1. rhombohedral BS$_{2}$Tl (space group R$\bar{3}$c, No. 167): HSE06 with spin-orbit coupling excess of the least direct gap over the band gap by HSE06 with spin-orbit coupling 0.19 eV, narrowing of HSE06's band gap by spin-orbit coupling 0.15 eV
2. Mg2PtTe2I4 (space group P-3m1): r²SCAN density-of-states mass of the electrons 2.69 mₑ, electron mass in the lightest direction 0.35 mₑ, electrons' distance to the next band at their edge 1.02 eV, density-of-states mass of the holes in r2SCAN 5.08 mₑ, hole mass in the lightest direction 0.77 mₑ, hole mass in the heaviest direction 26.44 mₑ
3. orthorhombic Cu$_{4}$NiZn (space group Cmmm, No. 65): r²SCAN, from the optical spectrum plasma energy of the free electrons 7.07 eV
4. tetragonal AlSi$_{3}$Sr (space group I4mm, No. 107), wavelength: 300, thickness: 10: GGA-PBEsol least plasma energy over polarisations 1.75 eV, ratio of the second-greatest to the greatest of the three principal plasma energies 1, reflectance at 300 nm 72 %, plasmonic quality −ε1/ε2 at 300 nm 1.18, lightness L* 81, redness a* -1
5. monoclinic BaLaNO (space group Cc, No. 9): r²SCAN+rVV10 formation energy -2.14 eV per atom
6. orthorhombic BaHfS$_{2}$Se (space group Pnma, No. 62): r²SCAN formation energy -2.06 eV per atom
7. Ag5PS4Cl2 (space group Amm2): r²SCAN electronic permittivity by r2SCAN 5.84
8. trigonal BiLa$_{3}$O$_{6}$ (space group P$\bar{3}$m1, No. 164): HSE electronic permittivity 4.80, lowest optical vibration at Γ 30 cm⁻¹, highest vibration at Γ, with the longitudinal shift 548 cm⁻¹
9. monoclinic OPb (space group C2/c, No. 15): r²SCAN+rVV10 formation energy -1.26 eV per atom [measured: OPb (litharge, P4/nmm): formation enthalpy = -219 kJ/mol (298 K)]
10. monoclinic Br$_{5}$I$_{2}$LaRa$_{2}$ (space group P2$_{1}$/m, No. 11): r²SCAN+rVV10 formation energy -2.23 eV per atom
11. cubic Ca$_{2}$H$_{6}$Os (space group Fm$\bar{3}$m, No. 225): r²SCAN density 4.89 g/cm³, energy above competing phases -257 meV/atom, cohesive energy 3.63 eV/atom
12. monoclinic Au$_{2}$Cs$_{2}$P$_{2}$S$_{6}$ (space group C2/m, No. 12): r²SCAN+rVV10 mean electron effective mass 0.39 electron masses
13. tetragonal Ba$_{4}$Hf$_{3}$O$_{12}$Po (space group I4/m, No. 87): r²SCAN density 8.15 g/cm³, energy above competing phases 17 meV/atom, cohesive energy 6.39 eV/atom
14. monoclinic CuNbO$_{3}$ (space group C2/m, No. 12): HSE computed band gap 2.24 eV [measured: band gap = 2.0 eV (approximate value)]
15. triclinic Re$_{2}$Se$_{4}$W (space group P$\bar{1}$, No. 2): r²SCAN formation energy -0.51 eV per atom
16. LiNi2Ga3 (space group P6/mmm): r²SCAN net magnetic moment 0.00 μB per atom
17. AlTaO4 (space group C2/m): r²SCAN+rVV10 net magnetic moment 0.00 μB per atom
18. ZrBeGa (space group P-6m2): GGA-PBEsol formation energy -0.52 eV per atom
19. LiNbO3-type ZnSnO3 (space group R3c): r²SCAN+rVV10 computed band gap 1.99 eV [measured: band gap = 3.4 eV]
20. cubic Br$_{6}$HgPbRb$_{2}$ (space group Fm$\bar{3}$m, No. 225): r²SCAN+rVV10, averaged at 300 K mean hole mass 0.44 mₑ
21. rhombohedral C$_{2}$N$_{4}$PbSr (space group R$\bar{3}$m, No. 166): r²SCAN net magnetic moment 0.00 μB per atom
22. baddeleyite-type NNbO (space group P2$_{1}$/c, No. 14): r²SCAN+rVV10 volume 10.7 Å³ per atom [measured: volume = 10.65 Å³/atom (diffraction)]
23. tetragonal Cu$_{2}$MoTe$_{4}$ (space group I$\bar{4}$2m, No. 121): r²SCAN computed least direct gap 0.75 eV
24. KBiTeS (space group R3m): HSE computed least direct gap 2.06 eV
25. cubic AlFeLiSi (space group F$\bar{4}$3m, No. 216): r²SCAN net magnetic moment 0.00 μB per atom
26. hexagonal BeCaSi (space group P$\bar{6}$m2, No. 187): phonons alone in r²SCAN, at 300 K mean free path of electrons at 300 K in r2SCAN 7.4 nm
27. tetragonal PdSb$_{3}$Zr$_{2}$ (space group P$\bar{4}$m2, No. 115): r²SCAN resistivity at 300 K of a square wire 8 nm wide in r2SCAN 48.7 μΩ cm
28. rhombohedral CN$_{2}$Na$_{5}$ (space group R$\bar{3}$m, No. 166): r²SCAN, for the best-conducting or the mean polarisation energy of the lowest plasmon for the best-conducting or the mean polarisation 3.69 eV
29. tetragonal BaTe$_{2}$ (space group I4/mcm, No. 140): G0W0 with spin-orbit coupling computed band gap 1.52 eV
30. tetragonal BiO$_{6}$Ti$_{2}$Tl (space group P4/mmm, No. 123): r²SCAN, of the electrons alone birefringence 0.041, refractive index 2.236
31. orthorhombic CsI$_{4}$Sb (space group Cmcm, No. 63): r²SCAN hole mass in the heaviest direction 19.385 mₑ, holes' distance to the next band at their edge 0.45 eV
32. ZnBeSi2O6 (space group R-3): HSE computed least direct gap 6.14 eV